formula & symmetry & case & theory & remark & result & lab value \\
\hline
OsLiF$_{6}$ & R$\bar{3}$ & - & rVV10+U & - & largest on-site spin moment 2.183 Bohr magnetons & - \\
VTaNb & P3m1 & on the lattice of TiTaNb & r2SCAN meta-GGA & doubtful & ab-plane electron-phonon resistivity at room temperature 56.27 micro-ohm cm; c-axis electron-phonon resistivity at room temperature 48.17 micro-ohm cm; electron-phonon mass enhancement parameter λ 1.523; electron mean free path λ (300 K) 1.361 nm & - \\
SnFeF$_{6}$ & R$\bar{3}$ & - & DFT (PBEsol) & - & lowest q = 0 optical phonon frequency ν$_{opt}$ (minus sign if imaginary) 89.57 1/cm & - \\
SnPtLi$_{2}$ & F$\bar{4}$3m & - & HSE06 hybrid DFT & - & E$_{f}$ -0.72 eV per atom & - \\
Ba$_{3}$P$_{2}$O$_{2}$Se$_{6}$ & P$\bar{3}$m1 & ε$_{biax}$ = -1.5% in the (0001) plane & DD-RSH-CAM+SOC & - & calculated smallest valence-to-conduction band gap at the same k-point 2.510 eV & - \\
Ni$_{2}$Zr$_{2}$Y & I4/mmm & constrained to the YTa$_{2}$Ni$_{2}$ lattice & DFT-LDA & - & N(E) within ~0.2 eV of E$_{F}$ 1.228 states/eV per atom & - \\
Al$_{3}$BP$_{3}$As & Pmm2 & under biaxial strain of +1% in the (001) plane, other dimensions fixed & HSE06 hybrid DFT & - & calculated E$_{g}$ 1.53 eV & - \\
ZrTiSi & I4/mmm & +2.4% biaxial strain in the (001) plane & DFT-LDA & - & calculated E$_{g}$ 0.00 eV & - \\
AlIn$_{2}$Sc$_{2}$N$_{5}$ & R3m & - & PET-OMat-S (machine-learned potential) & without LO-TO splitting & highest phonon wavenumber at q = 0 (without LO–TO splitting) 642 1/cm & - \\
FeMnB$_{2}$ & Amm2 & ε$_{biax}$ = +3% in the (001) plane & DFT (PBEsol) & - & atomic volume 8.2 Å³ per atom & - \\
GaAl2N3 & I4/mmm & - & HSE06+BSE & - & binding energy of the lowest zero-momentum exciton 0.314 eV; photon energy of the first optically allowed exciton resonance 4.626 eV; real part of the complex refractive index at 589 nm with excitonic effects 2.370 & GaAl2N3 (alloy, P63mc): refractive index = 2.174 (film, in the basal plane, prism coupling at 632.8 nm) \\
Au$_{3}$Li$_{3}$HF$_{5}$ & Cm & - & SevenNet-l3i5+D3(BJ) (machine-learned potential) & - & atomic volume 12.0 Å³ per atom & - \\
CoZr$_{2}$Si$_{2}$ & C2/m & uniaxial [010] strain of -0.8% & r2SCAN meta-GGA & without LO-TO splitting & highest phonon wavenumber at q = 0 (without LO–TO splitting) 426 1/cm & - \\
tetragonal GeP & - & - & DFT (PBEsol) & - & intrinsic resistivity at 300 K 5.5 micro-ohm cm & - \\
Al$_{3}$PAsSb & Imm2 & - & PET-OMat-S (machine-learned potential) & - & bulk modulus B$_{0}$ 64 GPa & - \\
ZnAu & Pnma & - & DFT (PBEsol) & - & lowest q = 0 optical phonon frequency ν$_{opt}$ (minus sign if imaginary) 36.69 1/cm & - \\
Rb2SeBr4I2 & C2/m & - & r2SCAN meta-GGA & - & D$_{calc}$ 4.140 g cm⁻³; average nearest-neighbor distance 2.883 angstrom; lattice parameter along the a axis 13.35 angstrom; b lattice parameter 7.742 angstrom; lattice parameter c 7.823 angstrom; lattice parameter β (conventional cell) 125.2 deg & - \\
AgBTe$_{2}$ & Cc & under an applied pressure of 4 GPa & r2SCAN meta-GGA & doubtful: it relaxed to a cell whose proportions differ from the given one's by over 8%; without LO-TO splitting & highest phonon wavenumber at q = 0 (without LO–TO splitting) 729 1/cm & - \\
InZnCaBa & F$\bar{4}$3m & - & optB88-vdW & - & E$_{f}$ -0.37 eV per atom & - \\
Ge$_{2}$F$_{2}$IBr & Cc & - & r²SCAN+rVV10 & - & highest zone-center phonon frequency of the computed cell 503.2 1/cm & - \\
ZnRh$_{2}$Mo & I4/mmm & constrained to the TaRh$_{2}$Zn lattice & revTPSS & - & N(E) within ~0.2 eV of E$_{F}$ 0.922 states/eV per atom; ⟨v$_{F}$⟩ 2.843 10⁵ m/s & - \\
Al$_{4}$CoNiIr$_{2}$ & Cmmm & - & r2SCAN meta-GGA & - & electron-phonon mass enhancement parameter λ 0.199; electron mean free path λ (300 K) 22.29 nm & - \\
TlCdCsCl$_{6}$ & P312 & ε$_{biax}$ = -0.75% in the (0001) plane & r2SCAN meta-GGA & - & atomic volume 34.8 Å³ per atom & - \\
NbTiK$_{2}$O$_{6}$ & Fm$\bar{3}$m & - & PET-OMAD-S (machine-learned potential) & - & bulk modulus B$_{0}$ 164 GPa & - \\
CoGa & R-3m & - & PET-OMAD-S (machine-learned potential) & - & G$_{VRH}$ 61.05 GPa; VRH Young's modulus 164.7 GPa; C11 214.0 GPa; C12 165.2 GPa; C44 110.9 GPa; highest zone-center phonon frequency of the computed cell 256.6 1/cm & - \\
orthorhombic NaBF$_{4}$ & - & under an applied pressure of 1.5 GPa & r2SCAN meta-GGA & without LO-TO splitting & highest phonon wavenumber at q = 0 (without LO–TO splitting) 1115 1/cm & - \\
BaTeI & Immm & - & DFT (PBEsol) & without LO-TO splitting & highest phonon wavenumber at q = 0 (without LO–TO splitting) 180 1/cm & - \\
Ta3Mo2 & R-3m & - & PBEsol+DMFT & - & calculated E$_{g}$ 0.00 eV & - \\
SnCuLaS$_{3}$ & P2$_{1}$/m & - & SG4 & - & calculated E$_{g}$ 1.15 eV & - \\
Zr$_{2}$SiSb$_{3}$ & P$\bar{4}$m2 & - & HSE06 hybrid DFT & - & calculated E$_{g}$ 0.00 eV & - \\
Zn$_{2}$Mg$_{2}$S$_{3}$Se & P3m1 & - & HSE06 hybrid DFT & - & calculated smallest valence-to-conduction band gap at the same k-point 2.956 eV & - \\
Al$_{3}$GaScN$_{5}$ & Imm2 & - & DFT-LDA & - & calculated E$_{g}$ 2.53 eV & - \\